orthorhombic tridymite (SiO2) (C2221), +2% uniaxial strain along [010], other dimensions held
functional: DFT (LDA)
remark: doubtful
direction-averaged hole mass mh (harmonic mean): 2.362 m0

C2 Fe3 Ge1 (P6_3/mmc, hexagonal)
functional: PET-OMat-S (machine-learned potential)
frequency of the lowest Γ-point optical mode (negative values denote imaginary frequencies): 21.68 cm⁻¹

defect chalcopyrite CdGa2Se4 (I-4)
functional: PBE+D3
mean atomic volume: 26.1 Å3/atom
observed: volume = 25.28 Å³/atom (diffraction)

Al1 Fe1 La2 O6 (Fm-3m, cubic), at 6 GPa
functional: DFT (PBEsol)
remark: doubtful: the cells may be in different spin or electronic states, so their differences needn't come from the stated change
mean atomic volume: 10.8 Å3/atom

YNbC2 (R-3m)
functional: DFT (PBEsol)
frequency of the lowest Γ-point optical mode (negative values denote imaginary frequencies): 160.6 cm⁻¹

Al3 Gd1 Pd1 (Cmmm, orthorhombic)
functional: PBE+U
maximum site-projected spin moment: 6.950 μB

alpha-cristobalite germanium dioxide (P4_12_12, tetragonal), -2.4% isotropic strain within the (001) plane
functional: DFT (PBE)
elastic strain energy: 2.904 meV per atom
average in-plane normal stress (+ tensile, − compressive): -1.053 GPa

Fe1 Ni1 Pd1 Pt1 (P4/mmm, tetragonal), +2.4% isotropic strain within the (001) plane
functional: DFT (r2SCAN)
total magnetic moment per atom: 1.20 μ_B/atom

V2O5 (Pmmn)
functional: hybrid DFT (HSE06)
calculated bandgap: 2.85 eV
observed: optical gap = 2.38 eV (orthorhombic layered (Pmmn), optical reflectance)

Al5 As1 P1 Sb3 (R3m, rhombohedral)
functional: DFT (PBEsol)
average electron effective mass: 0.12 m0

Cu1 F3 Mg1 (P2/m, monoclinic)
functional: DFT (PBE)
calculated smallest direct gap: 2.211 eV

As4 O8 Zr7 (P-1, triclinic)
functional: SevenNet-l3i5 (machine-learned potential)
remark: doubtful: it relaxed to a cell whose proportions differ from the given one's by over 8%
mean atomic volume: 16.6 Å3/atom

metatelluric acid (H2TeO4) (P2_12_12_1, orthorhombic), using the H2SeO4 cell parameters
functional: HSE06@PBE
calculated smallest direct gap: 3.511 eV

Ge1 Si1 W1 (Cmmm, orthorhombic), -1.2% isotropic strain within the (001) plane
functional: SevenNet-l3i5 (machine-learned potential)
mean atomic volume: 14.3 Å3/atom

ordered Ga0.75Al0.25N (P3m1, trigonal)
functional: DFT (r2SCAN)
density: 5.426 g/cc
mean distance to the closest neighbouring atom: 1.925 Å
unit-cell edge length a: 3.167 Å
c: 10.29 Å
average N-site bond length (4 nearest neighbors): 1.937 Å

ordered Sn0.25Si0.75O2 (C2/m, monoclinic), -2% uniaxial strain parallel to [010]
functional: DFT (PBEsol)
calculated smallest direct gap: 3.533 eV

CsSr2AsCl2 (P-6m2)
functional: MACE-MPA-0 (machine-learned potential)
E_form: -1.73 eV per atom

La1 O6 Pb2 Ta1 (C2/m, monoclinic), -2.4% isotropic strain within the (001) plane
functional: DFT (PBEsol)
direction-averaged hole mass mh (harmonic mean): 0.837 m0
elastic strain energy: 8.605 meV per atom
average in-plane normal stress (+ tensile, − compressive): -3.763 GPa

Al1 Cu4 Ti3 (Im-3m, cubic)
functional: EAM (force field)
incompressibility: 95 GPa

ordered Ga0.5In0.5Sb (F-43m, cubic)
functional: DFT (r2SCAN)
calculated bandgap: 0.00 eV
observed: Ga0.5In0.5Sb (alloy, F-43m): band gap = 0.34 eV

C1 N1 Ti2 (R-3m, rhombohedral)
functional: DFT (LDA)
DOS near EF (about ±0.2 eV): 0.327 states/eV per atom
average vF: 6.070 10⁵ m/s

Cd3 Se1 Te2 (Cm, monoclinic)
functional: PBE+D3
mean atomic volume: 32.9 Å3/atom

O6 Pb2 Ru1 Zr1 (Pmm2, orthorhombic)
functional: DFT (LDA)
mean atomic volume: 13.0 Å3/atom

F8 In1 Mn1 Na2 (Cmcm, orthorhombic)
functional: DFT (r2SCAN)
total magnetic moment per atom: 0.33 μ_B/atom